Formula, Space group, Method, Result, lab value
HfW2O8, C2/c, HSE06, theoretical minimum direct energy gap 4.80 eV, -
orthorhombic Zr3N4, Pnma, HSE06, theoretical minimum direct energy gap 0.64 eV, "Zr3N4 (cubic Th3P4 type, I-43d): band gap 1.6 eV (direct; spectroscopy combined with theory, soft X-ray spectroscopy)"
rhombohedral Na3RbO2, R-3m, HSE06, theoretical minimum direct energy gap 2.32 eV, -
Sb4SiTe7, P-3m1, HSE06, theoretical minimum direct energy gap 0.53 eV; theoretical band gap including spin-orbit coupling 0.12 eV, -
monoclinic GaCdMgLiO4, Pc, HSE06, theoretical minimum direct energy gap 3.83 eV, -
Cu2BeGeSe4, I-4, HSE06, theoretical minimum direct energy gap 1.49 eV, -
orthorhombic ZnBa3O4, Cmm2, HSE06, theoretical minimum direct energy gap 2.40 eV, -
tetragonal CdMg3Te4, P-4m2, HSEsol, theoretical minimum direct energy gap 2.70 eV; theoretical band gap including spin-orbit coupling 2.41 eV; mass density 4.32 g/cm3; energy relative to competing phases 3 meV atom⁻¹, "CdMg3Te4 (alloy, F-43m): band gap 2.8 eV (film)"